Ag2SrS2 [C2/c] was studied in SevenNet-l3i5 (machine-learned potential), where its average volume per atom equals 23.3 Å³ per atom. cadmium sulfide [R3m] (uniaxial strain ε = +3% along [1-100]) was studied in PET-OMat-S+D3(BJ) (machine-learned potential), where its average volume per atom equals 25.4 Å³ per atom. As measured, unstrained CdS (F-43m) has a volume of 24.81 Å³/atom (diffraction). Ni5Si [Cmmm] (AFM, alternating (100) planes) was studied in r2SCAN, where its average volume per atom equals 10.4 Å³ per atom. Within MACE-MPA-0 (machine-learned potential), Al4CdAs2P2S [Pm] (biaxial ε_∥ = -0.75%, (001) plane) is found to have an average volume per atom of 22.4 Å³ per atom. Within PBEsol, Al16RhCuRu6 [C2/m] (biaxial ε_∥ = +2%, (001) plane) is found to have an average volume per atom of 14.1 Å³ per atom. TaW2SiMo2 [I4/mmm] was studied in r2SCAN+D3(BJ)-ATM, where its average volume per atom equals 15.4 Å³ per atom. Within MS-PBEl, PdTiSi [P4/nmm] is found to have an average volume per atom of 15.0 Å³ per atom. Within PET-MAD-S 1.6+D3(BJ) (machine-learned potential), X2-scandium oxyorthosilicate (biaxial ε_∥ = -0.75%, (001) plane) is found to have an average volume per atom of 11.5 Å³ per atom. Within r2SCAN, Sn2InAuNi8 [P3m1] (under an applied pressure of 4 GPa) is found to have an average volume per atom of 13.1 Å³ per atom. Within r2SCAN, InPO4 [P6222] is found to have an average volume per atom of 18.1 Å³ per atom. As measured, InPO4 (Cmcm) has a volume of 11.75 Å³/atom (diffraction). Mg3P2O8 [Cmce] (biaxial ε_∥ = -2%, (001) plane) was studied in PBEsol, where its average volume per atom equals 9.6 Å³ per atom. When unstrained Mg3P2O8 (P21/c) is measured, the volume is 10.99 Å³/atom (diffraction). Within PBEsol, Cd5MgSe6 [R3] is found to have an average volume per atom of 27.9 Å³ per atom. Within SevenNet-l3i5 (machine-learned potential), CuAuSn8 [C222] is found to have an average volume per atom of 25.5 Å³ per atom. Within r2SCAN, VSc4P5 [Immm] is found to have an average volume per atom of 18.1 Å³ per atom. NiCo2Fe5 [I4/mmm] (biaxial ε_∥ = +2%, (001) plane) was studied in r2SCAN, where its average volume per atom equals 11.7 Å³ per atom. Ti5Ga3 [Cmmm] was studied in PBEsol, where its average volume per atom equals 15.5 Å³ per atom. Experiment gives Ti5Ga3 (P63/mcm) a volume of 16.55 Å³/atom (diffraction).